Crystal; Space group; System; Theory; Remark; Result; measured
WSiSe; P4/nmm; -; HSEsol; -; computed energy band gap 0.0 eV; -
Hf2Mn3Fe; R-3m; -; PBEsol+DMFT; -; "maximum long-time d-shell magnetic moment in the paramagnetic phase 0.769 Bohr magnetons; max. d-shell μ_inst 2.155 Bohr magnetons; mass enhancement factor 1.792"; -
Ca2Cu2Cr2TeS5; Pm; -; PET-OMat-S (machine-learned potential); -; lowest Γ-point phonon frequency excluding acoustic modes (imaginary reported as negative) 62.73 1/cm; -
PtCuAl6; P-6m2; -; PET-OMat-S (machine-learned potential); -; formation energy -0.2 eV per atom; -
GdKSe2; R-3m; -; PBEsol+SOC; -; "largest atomic spin magnetic moment 6.732 Bohr magnetons; maximum absolute site-resolved orbital moment m_orb 0.044 Bohr magnetons"; -
Y2CoNi4Si3; P-4m2; ε_[100] = -2%, uniaxial; PBEsol+DMFT; -; "maximum long-time d-shell magnetic moment in the paramagnetic phase 1.110 Bohr magnetons; max. d-shell μ_inst 1.679 Bohr magnetons; mass enhancement factor 2.215"; -
americium(II) bromide; P21/c; -; DFT (PBEsol); -; electron band mass 0.26 m_e; -
Sc3HfZn4; P4/mmm; -; MACE-MPA-0 (machine-learned potential); without LO-TO splitting; highest-frequency Γ mode without LO–TO splitting 188 1/cm; -
Sr3Sb2O8; R-3m; +2% biaxial strain parallel to (0001); hybrid DFT (HSE06); -; computed min. direct gap 4.413 eV; -
Ga2Al5Sb7; R3m; +1% biaxial strain parallel to (0001); hybrid DFT (HSE06); -; computed min. direct gap 1.065 eV; -
TlAgMnSnBr6; R3; -; PBEsol+SOC; -; net spin moment 0.5 μB/atom; -
NpPd2Si2; I4/mmm; -; r2SCAN-L; not the ground state; "density of states within about 0.2 eV of the Fermi energy 0.889 states/eV per atom; spin polarization ratio near the Fermi energy 21.85 %; largest atomic spin magnetic moment 3.631 Bohr magnetons"; -
PuPt2Si2; P4/nmm; +1% biaxial strain in the (001) plane; PET-OMat-S (machine-learned potential); not the ground state; V/N 18 A^3/atom; -
RbRhS2; R-3m; -; DFT (r2SCAN); -; "C33 98.41 GPa; C44 37.54 GPa; polycrystalline Poisson's ratio ν (Hill average) 0.267; vL (polycrystal) 4.990 km/s; transverse sound velocity vt of the polycrystalline aggregate 2.814 km/s; elastic Debye temperature θD 337.3 K"; -
Cu4Al3; R3; -; hybrid DFT (HSE06); -; computed energy band gap 0.0 eV; Cu4Al3 (monoclinic): band gap = 0 eV (metallic, no gap)
Pb2HfSnO6; Fm-3m; -; DFT (r2SCAN); -; "density ρ 9.713 g cm⁻³; avg. NN distance rNN 2.215 Å; lattice parameter a 8.205 Å; average distance from the Sn site to its 6 nearest neighbors 2.041 Å"; -
Zr2Mn3In; R-3m; at p = 5 GPa; DFT (r2SCAN); -; density of states within about 0.2 eV of the Fermi energy 0.866 states/eV per atom; -
VCrPt6; P-6m2; -; DFT (r2SCAN); -; formation energy -0.4 eV per atom; -
lithium tetraselenophosphate; Pmn21; -; DFT (r2SCAN); -; bulk modulus K 28 GPa; -
FePd5Sb; P4/mmm; ε_[110] = -2.25%, uniaxial; hybrid DFT (HSE06); -; "density of states within about 0.4 eV of the Fermi energy 0.209 states/eV per atom; largest atomic spin magnetic moment 3.927 Bohr magnetons"; -
KUCuTe3; Cmcm; -; DFT (PBEsol); -; computed energy band gap 0.0 eV; -
TiBrI2; Ama2; under uniaxial strain of +3% in the [010] direction, other dimensions fixed; rVV10; doubtful: the k-mesh, or the interpolation on it, may be too coarse; net spin moment 0.0 μB/atom; -
ordered K0.5Rb2.5AgBr2; C2/m; ε_[100] = -0.75%, uniaxial; DFT (PBEsol); -; electron band mass 0.67 m_e; -
tetragonal dichromium boride; -; at p = 4.5 GPa; DFT (PBEsol); -; V/N 9 A^3/atom; Cr2B (I4/mcm) at ambient pressure: volume = 9.67 Å³/atom (diffraction)